Crystal; Space group; Case; Functional; Remark; Result; observed
tetragonal SrZnRuO4; #107; -; DFT-PBEsol; -; "unit-cell edge length a 3.767 Å; length of lattice vector c 12.27 Å; density 6.065 g/cm3; mean nearest-neighbor separation 1.961 Å"; -
tetragonal GaInAl2N4; #123; -; DFT-PBEsol; -; "unit-cell edge length a 3.040 Å; length of lattice vector c 8.532 Å; density 6.203 g/cm3; mean nearest-neighbor separation 2.039 Å; d_min(N–first shell) 1.999 Å; longest N bond length in the first coordination shell 2.267 Å"; -
GeHf2O6; C2; -; HSE06@PBE; -; computed minimum direct band gap 6.118 eV; -
NaCl-type HgTe; -; rock-salt (B1) input geometry; DFT-PBE; -; volume 29 Å3/atom; HgTe (F-43m): volume 33.70 Å³/atom (diffraction)
InCl3; -; sheet; PBE0@PBE; -; EA 3.4 eV; -
tetragonal CdMgTe2; #123; -; DFT-PBEsol; -; "electronic density of states near the Fermi level (within about 0.2 eV) 0.265 states/eV per atom; average v_F 4.290 10⁵ m/s"; -
trigonal CdZnO2; #156; at p = 10 GPa; AM05; -; volume 13 Å3/atom; -
cubic Ta2MoGa; #225; at the lattice parameters of Ta2MoLi; DFT-PBE; -; "DOS at the Fermi level 1.322 states/eV per atom; average v_F 2.803 10⁵ m/s"; -
Ca2FeSbO6; P21/m; +1.5% biaxial strain in the (100) plane; DFT-PBE; not the ground state; "largest single-site spin moment (m_max) 3.902 Bohr magnetons; energy difference ΔE with respect to the unstrained lattice 3.476 meV atom⁻¹; half-trace of the in-plane stress tensor (compression negative) 3.473 GPa"; -
tetragonal ZrSi5N8; #82; (001) in-plane biaxial strain of +1.5%, no out-of-plane cell relaxation; GFN1-xTB (tight binding); doubtful; hole conductivity effective mass (directional harmonic mean) 3.206 m₀; -
orthorhombic HfZr2TiO8; #25; -; DFT-PBE; -; computed minimum direct band gap 2.359 eV; -
orthorhombic Hg2SSe; #38; at p = 1 GPa; rVV10; -; "electronic density of states near the Fermi level (within about 0.2 eV) 0.394 states/eV per atom; average v_F 5.503 10⁵ m/s"; -